HSE12s run on Ca2Os2Ge2C (C2/m) finished: computed E_g = 0.00 eV
DFT (LDA) run on orthorhombic MgBe3Se3Te (Pmm2, no. 25) finished: computed E_g = 1.88 eV
r²SCAN0 run on tetragonal In2GaAlSb4 (I-4, no. 82) finished: computed E_g = 1.60 eV
DFT (PBEsol) run on orthorhombic SnSi5C6 (Pmm2, no. 25) finished: computed E_g = 0.76 eV
hybrid DFT (HSE06) run on orthorhombic WRuRhPt (Pmmm, no. 47) finished: computed E_g = 0.00 eV
B3LYP run on cubic ScPdBi (F-43m, no. 216), on the lattice of LaPdBi (remark: doubtful: the run may have ended in a false, metastable or unconverged electronic or spin state) finished: computed E_g = 0.32 eV
hybrid DFT (HSE06) run on tetragonal Ba2LaNbO6 (I4/m, no. 87), +0.8% uniaxial strain along [100] finished: computed E_g = 4.59 eV
DFT (PBEsol) run on cubic Cd4LaY (F-43m, no. 216), on the lattice of Mg4LaY finished: computed E_g = 0.00 eV
r²SCAN+rVV10 run on manganese aluminum boride MAB phase, +1% biaxial strain in the (001) plane finished: computed E_g = 0.00 eV; vs lab value: unstrained Mn2AlB2 (Cmmm): band gap = 0 eV (metallic, no gap)
DFT (r2SCAN) run on tetragonal Cs2K2Mg4SbAs3 (I4mm, no. 107), -1.5% biaxial strain in the (001) plane finished: computed E_g = 1.41 eV
DSH run on monoclinic Ca5As5P3 (Cm, no. 8) finished: computed E_g = 1.73 eV
HLE16 run on cubic Sr2Sn (Fm-3m, no. 225) finished: computed E_g = 1.26 eV
AM05 run on rhombohedral chromium(III) selenide (Cr2Se3) (R-3c, no. 167) finished: computed E_g = 0.00 eV
HISS run on monoclinic Cd4SSe2Te (P2/m, no. 10) finished: computed E_g = 0.00 eV
evGW0@PBEsol run on monoclinic HfZr2Se5S (Cm, no. 8) finished: computed E_g = 1.22 eV
revPBE0 run on trigonal ZrSi2O6 (P-31m, no. 162) finished: computed E_g = 6.33 eV